Calculated properties

According to GGA-PBEsol, InGaNSb (space group Cm) has a ΔEf of 0.3 eV/atom.
According to r²SCAN, α-Fe2O3 (space group R-3c) (+4.5% biaxial strain in the (0001) plane) has a cell volume per atom of 11 Å³ per atom. As measured, unstrained Fe2O3 (R-3c) has a volume of 10.06 Å³/atom (diffraction).
According to GGA-PBEsol, SiC (space group P3m1) (+2.4% biaxial strain parallel to (10-10)) has a cell volume per atom of 11 Å³ per atom. Experiment gives unstrained SiC (R3m) a volume of 10.36 Å³/atom (diffraction).
At the r²SCAN level, lithium iridium oxide (Li2IrO3) (space group C2/m) shows a largest on-site spin moment of 0.577 Bohr magnetons. In experiments on Li2IrO3 (Fddd), the ordered moment is 0.47 μB (for Ir, for a moment that rotates on an ellipse, at 5.6 K, by neutron diffraction, on a powder).
According to SevenNet-0 (machine-learned potential), magnesium copper oxide (Mg5CuO6) (space group C2/m) (remark: without LO-TO splitting) has a highest optical phonon frequency at Γ of 595 1/cm.
At the LAK level, cadmium tin magnesium oxide (Cd3Sn2MgO6) (space group P4mm) (remark: doubtful: it includes the strain energy of another functional's geometry) shows a ΔEf of -1.3 eV/atom.
According to TPSS, rock-salt ZrN has a D(E) averaged from about 0.2 eV below to about 0.2 eV above EF of 0.333 states/eV per atom.
At the MACE-MPA-0 (machine-learned potential) level, intermetallic TiW2 (space group Cmmm) shows a cell volume per atom of 16 Å³ per atom.
At the GGA-PBE level, strontium beryllium sulfide (SrBeS4) (space group P21/c) shows a ΔEf of -0.8 eV/atom.
At the r²SCAN level, sodium scandium niobium oxide (NaSc2NbO6) (space group P4mm) shows a calculated lowest direct band-gap energy E_dir of 2.436 eV.
At the GGA-PBEsol level, lithium tantalum niobium oxide (Li2TaNbO6) (space group R-3) (+2% biaxial strain parallel to (0001)) shows a calculated lowest direct band-gap energy E_dir of 2.911 eV.
According to GGA-PBEsol, NbW2Ge3Si3 (space group I4mm) (+2% biaxial strain parallel to (100)) has a calculated bandgap of 0.0 eV.